First-principles data

Q: What does PET-OMat-S (machine-learned potential) give for InFeGaF₆ (No. 5)?
A: The volume is 17.0 Å³/atom.

Q: What does PET-OMat-S (machine-learned potential) give for Hf₂Ni₃CuGa₂ (No. 156)?
A: The volume is 14.6 Å³/atom.

Task: estimate the MACE-MPA-0 (machine-learned potential) result for U₂Co₃Si (No. 194).
Answer: volume 13.9 Å³/atom

Task: estimate the DFT (LDA) result for ZrMnGe (No. 189) (parallel spins) (remark: doubtful: it relaxed to a cell whose proportions differ from the given one's by over 8%).
Answer: volume 14.9 Å³/atom

Task: estimate the DFT-r2SCAN result for Au₂InBi₂ (No. 194).
Answer: volume 26.3 Å³/atom

Q: What does DFT-r2SCAN give for Zr₃TaNb₈ (No. 160) (biaxial ε_∥ = +0.5%, (101̄0) plane)?
A: The volume is 19.8 Å³/atom.

Task: estimate the r2SCAN+rVV10 result for C4H8N2S2 (C2/c).
Answer: volume 9.2 Å³/atom
As measured, it has a volume of 9.57 Å³/atom (273 K, diffraction).

Q: What does DFT-r2SCAN give for wurtzite CdTe (P63mc) (+1.6% biaxial strain in the (10-10) plane)?
A: The volume is 35.9 Å³/atom.
When unstrained CdTe (F-43m) is measured, the volume is 34.01 Å³/atom (diffraction).

Q: What does DFT-r2SCAN give for CuNbO3 (C2/m) (+4.5% uniaxial strain along [100])?
A: The volume is 14.1 Å³/atom.
Experimentally, unstrained CuNbO3 (C2/m) has a volume of 13.54 Å³/atom (diffraction).

Q: What does SCAN+rVV10 give for MgCuS₂ (No. 156)?
A: The volume is 19.7 Å³/atom.

Q: What does DFT (LDA) give for IrNi₅ (No. 189) (biaxial ε_∥ = -0.75%, (0001) plane)?
A: The volume is 10.7 Å³/atom.

Q: What does DFT-HSE06 give for Hf₂ZrVMn₂Si₄ (No. 8) (uniaxially strained by +2.4% along [010])?
A: The volume is 15.3 Å³/atom.

Q: What does SG4 give for HgCdSTe (No. 160) (biaxial ε_∥ = -2%, (0001) plane)?
A: The volume is 28.9 Å³/atom.

Task: estimate the DFT-HSE06 result for BaMoS₄ (No. 88) (biaxial ε_∥ = +2.4%, (001) plane).
Answer: volume 29.3 Å³/atom

Task: estimate the DFT-PBEsol result for Ir₅Au (No. 65).
Answer: volume 14.6 Å³/atom

Task: estimate the TM result for Al₂NP (No. 160) (pressurized to 8 GPa).
Answer: volume 13.9 Å³/atom

Task: estimate the DFT-PBEsol result for Cu₂SO₃ (No. 14) (biaxial ε_∥ = -0.8%, (010) plane).
Answer: volume 11.1 Å³/atom

Task: estimate the r2SCAN0 result for SrSiO₃ (No. 221).
Answer: volume 9.6 Å³/atom
As measured, SrSiO3 (C2/c) has a volume of 14.92 Å³/atom (293 K, diffraction).

Task: estimate the PBEsol+D3 result for NaInO₂ (No. 166) (uniaxially strained by -1.6% along [11̄00]).
Answer: volume 12.2 Å³/atom

Task: estimate the DFT-PBEsol result for Mn₆NiBi₂ (No. 189) (biaxial ε_∥ = -1%, (101̄0) plane).
Answer: volume 16.0 Å³/atom

Q: What does MACE-MPA-0 (machine-learned potential) give for Fe₂Ir₅Si (No. 55) (remark: not the ground state)?
A: The volume is 13.7 Å³/atom.

Q: What does DFT (LDA) give for Sb2Se2Te (R-3m) (-2% uniaxial strain along [11-20])?
A: The volume is 26.9 Å³/atom.
Measurements on unstrained Sb2Se2Te (R3m) find a volume of 28.79 Å³/atom (diffraction).

Task: estimate the GFN1-xTB (tight binding) result for Pt₈Pb (No. 139).
Answer: volume 17.7 Å³/atom

Q: What does DFT-r2SCAN give for CuAgGa₄As₂Te₄ (No. 21) (pressurized to 4 GPa)?
A: The volume is 25.2 Å³/atom.